HSE run on Be8Se7O (P3m1) finished: calculated energy band gap = 2.97 eV
HISS run on Rb4Hg2O(110) (C2/m), 12.3 Å thick film (remark: doubtful: it includes the strain energy of another functional's geometry) finished: surface energy γ = 0.12 J m⁻²
HSE run on Y6BSe3S2 (C2/m), (010) surface, 11.7 Å film finished: calculated energy band gap = 0.00 eV
r²SCAN run on NbV3O10 (P1) finished: calculated energy band gap = 1.80 eV
r²SCAN+D3(BJ) run on CsNaPH (P3m1), Mg_Na defect, substituted fraction x = 1/9 finished: substitution energy E_sub = 0.66 eV
r²SCAN-L run on Ta4InC3 (P6_3/mmc) (remark: doubtful: it includes the strain energy of another functional's geometry) finished: enthalpy of formation = -0.58 eV per atom
BEEF-vdW run on PdNiSn2(10-10) (P-3m1), 6.9 Å thick film (remark: doubtful: it includes the strain energy of another functional's geometry) finished: surface energy γ = 0.97 J m⁻²
PET-OMat-S (machine-learned potential) run on CeNi2P2 (I4/mmm) finished: cell volume per atom = 14.6 Å³/atom
MACE-MPA-0 (machine-learned potential) run on MoRh3Al2 (P4/mmm) (remark: without LO-TO splitting) finished: highest optical phonon frequency at Γ = 352 cm⁻¹
MVS run on SrMg2H6 (P-31m), Au_Mg defect, substituted fraction x = 1/6 finished: net μ_spin per cell = 1 μB, maximum site-projected spin moment = 0.305 μB
AM05 run on Rh8Pt3 (C2/m) finished: near-Fermi-level density of states (DOS, window half-width ≈ 0.4 eV) = 1.544 states/eV per atom
GGA-PBEsol run on BaZn2Al(11-20) (R3m), 8.7 Å thick film (remark: doubtful) finished: near-Fermi-level density of states (DOS, window half-width ≈ 0.2 eV) = 0.519 states/eV per atom
HSE run on TiTa(010) (Cmmm), 8.0 Å thick film finished: near-Fermi-level density of states (DOS, window half-width ≈ 0.2 eV) = 1.028 states/eV per atom
r²SCAN+rVV10 run on NaNiO2(010) (P2_1/c), 6.0 Å thick film finished: electron affinity χ = 3.52 eV
GGA-PBEsol run on CaNiGa4 (Pmma) (remark: without LO-TO splitting) finished: highest optical phonon frequency at Γ = 322 cm⁻¹
rev-vdW-DF2 run on WSSe (Pnnm) finished: optical transition energy (median) = 4.149 eV
GGA-PBEsol run on spinel HgCr2O4 finished: near-Fermi-level density of states (DOS, window half-width ≈ 0.4 eV) = 0.390 states/eV per atom, spin polarisation of the electronic states near the Fermi level = 97.11 %, maximum site-projected spin moment = 2.835 μB; vs measured: ordered moment = 1.74 μB (for Cr, assuming a single magnetic phase, at a low temperature, by neutron diffraction, on a polycrystal)
r²SCAN run on Cu4Zn8Sn (C2/m), Cd_Zn defect (14-fold site), substituted fraction x = 1/16 finished: near-Fermi-level density of states (DOS, window half-width ≈ 0.4 eV) = 0.284 states/eV per atom
HSE run on ordered Sr3Si0.25Ge0.75O (Pm) (remark: doubtful: it includes the strain energy of another functional's geometry) finished: mixing enthalpy with respect to Pnma Sr3SiO and Pnma Sr3GeO = -0.008 meV atom⁻¹
GGA-PBEsol run on Cu3Nb2O8 (P-1), As_Nb defect, substituted fraction x = 1/4 (remark: not the ground state; doubtful) finished: near-Fermi-level density of states (DOS, window half-width ≈ 0.4 eV) = 0.283 states/eV per atom, net μ_spin per cell = 5.59 μB
vdW-DF run on GaAl6P3As4 (Imm2), neutral Ga_As defect (site 4 of 4), 28-atom supercell, elemental reference states (remark: doubtful: it includes the strain energy of another functional's geometry) finished: ΔEf = 2.97 eV
PET-OMat-S (machine-learned potential) run on Ta4Pt5Zn (P4/mmm) finished: cell volume per atom = 16.1 Å³/atom
OFR2 run on IrAgCu2Al4 (P3m1), neutral Al_Ag defect, 32-atom host supercell finished: near-Fermi-level density of states (DOS, window half-width ≈ 0.4 eV) = 0.244 states/eV per atom
r²SCAN+SOC run on CoAu2Cu3Sn6 (P3m1), neutral Va_Sn defect (site 3 of 6), 36-atom supercell, elemental reference states (remark: doubtful: it includes the strain energy of another functional's geometry) finished: ΔEf = 1.26 eV
BEEF-vdW run on Mn2Fe7Co (P1) (remark: doubtful: it includes the strain energy of another functional's geometry) finished: mixing enthalpy with respect to C2/m MnFe4 and C2/m MnCo4 = -8.268 meV atom⁻¹
r²SCAN-L run on TiVCrMn (F-43m) finished: calculated energy band gap = 0.00 eV
HSE run on Ge2BiSbSe5 (Cm), neutral Sb vacancy, 36-atom cell, from the pure elements (remark: doubtful: it includes the strain energy of another functional's geometry) finished: ΔEf = 1.60 eV
HSE run on ordered Sn0.25Ge0.75Se2 (C2) finished: average nearest-neighbor distance around Ge (CN = 4) = 2.368 Å
GGA-PBEsol run on Fe3Ni4Ga (I4/mmm), neutral Ga-on-Fe antisite (next to 4 Ga and 8 Ni), 32-atom cell, from the pure elements finished: ΔEf = -0.23 eV
vdW-DF-cx run on RbInSeS (P2/m) (remark: doubtful: it includes the strain energy of another functional's geometry) finished: mixing enthalpy with respect to R-3m RbInS2 and R-3m RbInSe2 = 13.67 meV atom⁻¹
GGA-PBEsol run on Pt4CoZn3 (Fmmm) (remark: doubtful: it relaxed to a cell whose proportions differ from the given one's by over 8%) finished: calculated energy band gap = 0.00 eV
r²SCAN run on 2H-CuAlO2, Ta_Cu defect, Ta doping level: 25% (remark: doubtful) finished: net μ_spin per cell = 0.380 μB